DFT results

PBEsol+DMFT run on CrCu4 (space group I4/m) finished: largest lasting magnetic moment of any d shell in the paramagnetic regime = 3.823 μB, highest instantaneous on-site magnetic moment of the d electrons = 3.987 μB
HLE17 run on titanium monocarbide (TiC) (space group P6̄m2, #187), fixed MoC cell (remark: doubtful) finished: mean carrier speed at the Fermi energy = 2.577 10⁵ m/s
hybrid DFT (HSE06) run on TlAlPAs (space group I4₁md, #109), fixed InAlPAs cell finished: calculated energy band gap = 0.0 eV
r²SCAN+D3(BJ) run on C₇H₅BrTe₂ (space group P2₁, #4) finished: ΔH_f = 0.2 eV atom⁻¹
r²SCAN+D4+SOC run on K₃Rb₃H₄Br₂ (space group C2, #5) finished: V/N = 30 Å^3/atom
revTPSS run on Ta₃NbRu₄ (space group I4/mmm, #139) finished: DOS near E_F (about ±0.2 eV) = 0.817 states/eV per atom
DFT (PBEsol) run on BaVO2H (space group P4/mmm) finished: net magnetic moment μ = 0.4 μB/atom
PET-OMAD-S (machine-learned potential) run on Hf₄CN₃ (space group C2/c, #15), shear strain of +4.5% between the [010] and [100] directions finished: energy difference ΔE with respect to the unstrained lattice = 12.13 meV per atom, shear component of the stress tensor = 7.313 GPa
hybrid DFT (HSE06) run on gadolinium ditelluride (GdTe₂) (space group P4/nmm, #129), under uniaxial strain of +2% in the [001] direction finished: net magnetic moment μ = 2.3 μB/atom
DFT (r2SCAN) run on Ru₂In₃Pb (space group Pmma, #51) finished: DOS near E_F (about ±0.4 eV) = 0.549 states/eV per atom, energy relative to the Fmmm ordering = 4.176 meV per atom
hybrid DFT (HSE06) run on Cu2CdSnSe4 (space group I-4), on the lattice of Cu2ZnSnSe4 finished: calculated energy band gap = 0.8 eV [measured: unstrained Cu2CdSnSe4 (stannite, I-42m): band gap = 0.9 eV (298 K)]
DFT (r2SCAN) run on Sc₄BiSe₃ (space group Cmmm, #65) finished: DOS near E_F (about ±0.4 eV) = 0.533 states/eV per atom, energy relative to the I4/mmm ordering = -23.39 meV per atom
TM run on MgHf₂O₅ (space group Cmcm, #63) finished: average electron effective mass = 0.48 m_0
N12-SX run on La₂SbBr₂ (space group P3̄m1, #164) finished: calculated energy band gap = 0.0 eV
hybrid DFT (HSE06) run on KLiNb₂S₆ (space group R3, #146) finished: calculated smallest direct gap = 2.118 eV
r²SCAN+D3(BJ)-ATM+SOC run on Ta2W5 (space group R-3m) finished: ΔH_f = -0.1 eV atom⁻¹
DFT (PBEsol) run on CaZnSiGeN₄ (space group I4̄, #82), under biaxial strain of +2% in the (001) plane finished: V/N = 12 Å^3/atom
DFT (PBEsol) run on InScN2 (space group P-3m1), P-3m1 order with 50% unlike pairs finished: V/N = 14 Å^3/atom
DFT (PBEsol) run on LiZn₂GaS₄ (space group I4̄2m, #121), under biaxial strain of -0.8% in the (100) plane finished: energy difference ΔE with respect to the unstrained lattice = 0.783 meV per atom, mean in-plane stress (negative in compression) = -0.640 GPa
MACE-MPA-0 (machine-learned potential) run on Co₆Ag (space group C2/m, #12) finished: isotropic shear modulus μ (Hill approximation) = 65.92 GPa, isotropic Young's modulus in the Voigt–Reuss–Hill (VRH) scheme = 174.3 GPa, Voigt-Reuss-Hill Poisson ratio ν_VRH = 0.322, longitudinal wave speed c_L in a polycrystal = 5.254 km s⁻¹, v_t (polycrystal) = 2.692 km s⁻¹, Debye temperature from elastic constants = 391.7 K
DFT (PBEsol) run on L10 NiFe (space group P4/mmm, #123), uniaxial strain ∥ [110]: +2.25%, transverse dimensions constant finished: DOS near E_F (about ±0.2 eV) = 0.649 states/eV per atom, mean carrier speed at the Fermi energy = 4.585 10⁵ m/s, spin polarisation near the Fermi level = -36.46 %, largest on-site spin moment = 2.590 μB, energy difference ΔE with respect to the unstrained lattice = 4.589 meV per atom, uniaxial stress (tension positive) = 5.949 GPa [measured: unstrained Fe0.5Ni0.5 (alloy, Fm-3m): ordered moment = 2.6 μB (for Fe, neutron diffraction and magnetometry)]
DFT (LDA) run on K₂TaBr₆ (space group Fm3̄m, #225) finished: V/N = 28 Å^3/atom
MACE-MPA-0 (machine-learned potential) run on Sr2Ag2MnO2Se2 (space group I4/mmm) finished: V/N = 19 Å^3/atom
r²SCAN+rVV10 run on tungsten diselenide (WSe₂) (space group P6̄m2, #187), pressure: 2 GPa finished: relative change in volume ΔV/V_0 = -4.221 %
MACE-MPA-0 (machine-learned potential) run on Fe7Mn (space group Cmmm) (remark: without LO-TO splitting) finished: ω_max(Γ) = 244 cm-1
DFT (r2SCAN) run on Zr₂Nb₂CN₃ (space group Imm2, #44) (remark: doubtful: it includes the strain energy of another functional's geometry) finished: ΔH_f = -1.1 eV atom⁻¹
DFT (PBEsol) run on Tl₂Ag₂SeS (space group Ima2, #46) finished: energy relative to the P4mm ordering = 0.170 meV per atom
hybrid DFT (HSE06) run on PbHgS₂ (space group P4/mmm, #123) (remark: doubtful: it includes the strain energy of another functional's geometry) finished: ΔH_f = 0.1 eV atom⁻¹
DFT (PBEsol) run on wurtzite zinc telluride finished: V/N = 28 Å^3/atom [measured: volume = 27.59 Å³/atom (diffraction)]
DFT (PBEsol) run on TiScBr6 (space group R-3) finished: ΔH_f = -1.5 eV atom⁻¹
hybrid DFT (HSE06) run on indium monosulfide (InS) (space group Pnnm, #58), under uniaxial strain of +0.5% in the [001] direction finished: V/N = 26 Å^3/atom [measured: unstrained InS (Pnnm): volume = 23.29 Å³/atom (diffraction)]
DFT (r2SCAN) run on FeCoPt5 (space group R3m) finished: V/N = 14 Å^3/atom